LAK gives a sheet of Pt3GeSe4 (remark: doubtful) a valence band maximum below the vacuum level of 5.58 eV. GLLB-SC predicts that Ge2N2O in Imm2 (-3% uniaxial strain along [010]) has a calculated minimum direct band gap of 4.792 eV. r2SCAN gives HfPtSiP in P4/nmm a density of states N(E) averaged over approximately EF ± 0.2 eV of 0.416 states/eV per atom. PBE gives ordered Ge0.25Si0.75 in P3m1 ((0001) biaxial strain, ε = +1.5%) a mh* (harmonic average over directions) of 0.175 m0, an energy relative to the unstrained structure of 5.904 meV/atom and a mean in-plane stress (negative in compression) of 2.901 GPa. PBEsol predicts that calcio-olivine (Ca2SiO4) ((010) biaxial strain, ε = +2.4%) has an atomic volume of 14.0 Å3/atom. In the lab, unstrained Ca2SiO4 (Pnma) shows a volume of 14.02 Å³/atom (diffraction). PBE gives Ta2V3Si3C in P63/mcm a magnetic moment per atom of 0.00 μB/atom. MS2 predicts that ordered Sn0.5Si0.5C in P-4m2 ((100) plane strained biaxially by +1%, remaining dimensions unchanged) has a calculated E_gap of 1.18 eV. CHGNet 0.3.0 (machine-learned potential) gives HfNbV2O8 in P2/m (+4.5% biaxial strain in the (001) plane) an atomic volume of 11.8 Å3/atom. MACE-MPA-0 (machine-learned potential) gives ordered Mg0.5Hg0.5Al2O4 in F-43m a longitudinal acoustic velocity (polycrystalline average) of 7.144 km/s, a polycrystalline transverse sound velocity of 3.701 km/s and a θD from the mean sound velocity of 562.0 K. PBE+D3(BJ) gives ScSe in P-3m1 ((0001) biaxial strain, ε = +2%) an ε⊥ (normal to the (0001) plane) of -1.514 %. PBEsol predicts that CsVBr3 in P63/mmc (+1.5% biaxial strain in the (0001) plane) has an ε⊥ (normal to the (0001) plane) of -0.422 %. PBEsol predicts that MnSnBi in Fmmm ((010) biaxial strain, ε = -2.25%) has a density of states N(E) averaged over approximately EF ± 0.2 eV of 0.606 states/eV per atom, a spin polarization ratio near the Fermi energy of -12.14 % and a maximum atom-resolved spin moment of 2.985 μ_B. rSCAN gives a sheet of InCl3 a calculated minimum direct band gap of 4.641 eV. LDA gives Cd5HgSe3Te3 in Cm (-0.5% [100] uniaxial strain) an atomic volume of 30.5 Å3/atom. SevenNet-0 (machine-learned potential) gives ordered Sn0.5Ge0.5Te0.5Se0.5 in Cm an E_f of -0.27 eV atom⁻¹. PBE+D3(BJ) gives Pt3SSe5 in R3 ((0001) biaxial strain, ε = +3%) (remark: doubtful) a density of states N(E) averaged over approximately EF ± 0.2 eV of 0.218 states/eV per atom. PBE gives HfV3Si8 in Amm2 (-0.75% [001] uniaxial strain) a density of states N(E) averaged over approximately EF ± 0.4 eV of 0.549 states/eV per atom. PET-OMAD-S (machine-learned potential) predicts that HfTiRuN3 in P3m1 has an E_f of -1.16 eV atom⁻¹. mBJ predicts that Cd3SSeTe in P3m1 has a mh* (harmonic average over directions) of 0.402 m0. PBE+U predicts that Cr3ZnInO8 in P6_3mc has an atomic volume of 11.5 Å3/atom. PBE gives mawbyite (H2PbFe2As2O10) (nonmagnetic calculation) an atomic volume of 11.3 Å3/atom. Experimentally, H2PbFe2As2O10 (C2/m) has a volume of 11.50 Å³/atom (diffraction). EAM (force field) predicts that TaAg in Cmmm (remark: without LO-TO splitting) has a highest optical phonon frequency at Γ of 167 cm-1. PET-OMAD-S (machine-learned potential) gives ordered W0.5Mo0.5Se3 in P4/mmm (remark: without LO-TO splitting) a highest optical phonon frequency at Γ of 264 cm-1. r2SCAN gives PbSiCSn in R3m (constrained to the GeSiCSn lattice) a density of states N(E) averaged over approximately EF ± 0.2 eV of 0.300 states/eV per atom and a mean Fermi velocity ⟨vF⟩ of 9.667 10⁵ m/s. HSE06@PBE gives ordered SnGe0.5Si1.5N4 in C2 a calculated E_gap of 3.02 eV. r2SCAN predicts that tistarite (Ti2O3) (+1.5% [0001] uniaxial strain) (remark: doubtful) has a density of states N(E) averaged over approximately EF ± 0.2 eV of 0.400 states/eV per atom. GW (G₀W₀@PBE) gives TiSiC2 in P-4m2 a calculated E_gap of 1.19 eV. PBE predicts that ScAl3O6 in R3 (constrained to the ScGa3O6 lattice) has an electron band mass of 0.53 m0. CHGNet 0.3.0 (machine-learned potential) gives ordered Si0.75Ge0.25O2 in R-3 ((0001) biaxial strain, ε = -1.5%) an energy relative to the unstrained structure of 5.440 meV/atom and a mean in-plane stress (negative in compression) of -7.461 GPa. LDA gives PdAu2Sn2Sb in P-4m2 an E_f of -0.06 eV atom⁻¹. HSE06@PBE predicts that CdGa2S4 in Fd-3m (under uniaxial strain of +2.4% in the [001] direction, other dimensions fixed) has a calculated minimum direct band gap of 2.329 eV. In experiments on unstrained CdGa2S4 (thiogallate, I-4), the smallest direct gap is 3.25 eV (300 K, forbidden transition, optical). r2SCAN+rVV10 predicts that PbBr2 in P3m1 has an atomic volume of 35.1 Å3/atom. As measured, PbBr2 (Pnma) has a volume of 30.34 Å³/atom (diffraction).